Simulation summary

When fcc Ir (Fm3̄m, No. 225) (P = 4 GPa) is calculated with MACE-MPA-0 (machine-learned potential), the cell volume per atom is 14 Å³ per atom. Measurements on Ir (Fm-3m) at ambient pressure find a volume of 14.15 Å³/atom (diffraction). When Cr1 N4 Ti2 W1 (P3̄m1, No. 164) is calculated with GGA-PBE (remark: not the ground state), the cell volume per atom is 10 Å³ per atom. When CdI2-type MgI₂ is calculated with rVV10, the cell volume per atom is 35 Å³ per atom. In the lab, it shows a volume of 34.18 Å³/atom (150 K, diffraction). When YAlO3 (R-3c) is calculated with WC, the average electron effective mass is 1.06 m0. When C1 Hf5 N4 (R3̄m, No. 166) ((0001) biaxial strain, ε = -0.8%) is calculated with GGA-PBE, the lattice strain Δd/d0 of the (0001) planes is 0.609 %. When Sn (P6₃/mmc, No. 194) ((112̄0) biaxial strain, ε = -0.8%) is calculated with vdW-DF-cx, the DOS within ~0.2 eV of EF is 0.038 states/eV per atom, the total energy per atom referenced to zero strain is 1.092 meV/atom and the mean in-plane stress σ∥ (positive = tensile) is -0.639 GPa. We ran LDA on C1 Ge2 Si1 (P3m1, No. 156) ((0001) biaxial strain, ε = +3%) and found that its cell volume per atom is 17 Å³ per atom. When HfTiIr2Si4 (Pm) (-2% uniaxial strain along [010]) is calculated with r²SCAN, the d_max from Hf to its first coordination shell is 2.988 angstrom and the mean strain normal to the load axis is 0.648 %. We ran MACE-MPA-0+D3(BJ) (machine-learned potential) on Al3 As1 Ga1 P3 (R3m, No. 160) (uniaxial strain ∥ [0001]: +3%) and found that its total energy per atom referenced to zero strain is 8.196 meV/atom and its stress along the uniaxial loading direction (positive for tension) is 4.240 GPa. We ran r2SCAN+rVV10 on Al3 Ir1 (Pmm2, No. 25) and found that its bulk modulus K is 167 GPa. When ordered Mo₀.₅W₀.₅N (P6̄m2, No. 187) (12% unlike-species pairs, P6̄m2 ordering) is calculated with PW91, the DOS within ~0.4 eV of EF is 0.461 states/eV per atom. When Ru11Rh (Amm2) is calculated with LDA, the theoretical energy band gap is 0.0 eV.